[WC] In2MgRh3 (P-3m1, trigonal) (remark: doubtful: it includes the strain energy of another functional's geometry): E_mix (ref. RhIn and RhMg, both Pm-3m) = -103.5 meV atom⁻¹
[r2SCAN+rVV10] MgCd2Te3 (Pm) (remark: doubtful: it includes the strain energy of another functional's geometry): E_mix (ref. MgTe and CdTe, both R3m) = 1.708 meV atom⁻¹
[GW (G₀W₀@HSE06)] ZnTlNaS2 (C2/m, monoclinic), in the NaTlCdS2 lattice: computed minimum direct band gap = 2.580 eV
[r2SCAN+SOC] Sn11C (P3m1, trigonal): average DOS within approximately ±0.4 eV of the Fermi level = 0.189 states/eV per atom
[LAK] ZrZn (P-3m1, trigonal): average volume per atom = 21 Å^3/atom [experiment: ZrZn (Pm-3m): volume = 18.56 Å³/atom (diffraction)]
[DFT-PBEsol] ScHfAu4 (P4/mmm): C33 = 303.8 GPa, C44 = 73.24 GPa, free-carrier plasma energy averaged over all directions = 3.486 eV, free-carrier plasma energy in the ab plane = 4.160 eV, bare c-axis plasma frequency ωp,c = 1.365 eV, direction-averaged resistivity scaling figure of merit (ρ0λ) = 24.85 10⁻¹⁶ Ω m²
[r2SCAN+SOC] Pt3Cu (P4/mmm, tetragonal) (remark: doubtful): average DOS within approximately ±0.2 eV of the Fermi level = 1.224 states/eV per atom, average band velocity magnitude at EF = 3.314 10⁵ m/s
[r2SCAN+D3(BJ)] TiSiC2 (R3m, rhombohedral), under biaxial strain of +2% in the (0001) plane (remark: without LO-TO splitting): ω_max(Γ) = 822 cm⁻¹
[DFT (r2SCAN)] AgCuB2S4 (I-4, tetragonal): mh* (harmonic average over directions) = 0.853 mₑ, maximum zone-centre phonon frequency ω_max of the modelled cell = 646.0 cm⁻¹, E_mix (ref. CuBS2 and AgBS2, both I-42d) = 35.03 meV atom⁻¹
[DFT (r2SCAN)] MoNbVP3 (R3, rhombohedral), (0001) biaxial strain, ε∥ = +1.6%, ε⊥ = 0: minimum optical phonon frequency ω_min at the Γ point (imaginary modes negative) = 194.7 cm⁻¹
[PBEsol+U] HgZnBe2S4 (P-42m, tetragonal): effective mass of electrons = 0.20 mₑ
[r2SCAN+SOC] Cd4MgSTe4 (R3m): average volume per atom = 33 Å^3/atom
[hybrid DFT (HSE06)] HgCdTe2 (P-4m2, tetragonal), at a pressure of 8 GPa: computed minimum direct band gap = 1.072 eV
[hybrid DFT (HSE06)] Mo3B4 (Immm, orthorhombic) (remark: without LO-TO splitting): ω_max(Γ) = 794 cm⁻¹
[RS-DDH] AlGaInN3 (P63mc, hexagonal): computed energy gap = 2.3 eV
[DFT-PBEsol] NiTiSb (P63mc, hexagonal): bulk modulus B0 = 121 GPa
[rVV10] Zn4TeSeCl4 (C2/m, monoclinic): average DOS within approximately ±0.4 eV of the Fermi level = 0.103 states/eV per atom
[rVV10] MnPb2O2Cl2 (I4/mmm, tetragonal): average volume per atom = 19 Å^3/atom
[SevenNet-l3i5 (machine-learned potential)] Au2Pd2Mo (P-3m1, trigonal): minimum optical phonon frequency ω_min at the Γ point (imaginary modes negative) = 23.05 cm⁻¹
[DFT (r2SCAN)] Hf3CO2 (Immm, orthorhombic), under biaxial strain of -1% in the (001) plane: minimum optical phonon frequency ω_min at the Γ point (imaginary modes negative) = 97.91 cm⁻¹
[rVV10] H2InI3Br2 (P1, triclinic): Voigt–Reuss–Hill shear modulus = 4.50 GPa, Hill Young's modulus EH = 11.58 GPa, maximum zone-centre phonon frequency ω_max of the modelled cell = 1925 cm⁻¹, E_mix (ref. H2InI5 and H2InBr5, both P1) = 8.259 meV atom⁻¹, Poisson's ratio (Hill) = 0.288
[DFT-PBEsol] GaInNa2H4 (Amm2, orthorhombic), +1.6% strain applied along the [001] axis: average volume per atom = 16 Å^3/atom
[r2SCANh] RbCs2Br3F6 (C2/m, monoclinic): computed energy gap = 4.6 eV
[DFT (r2SCAN)] Cu2GeTe3 (Imm2, orthorhombic), under biaxial strain of +1% in the (010) plane: computed energy gap = 0.0 eV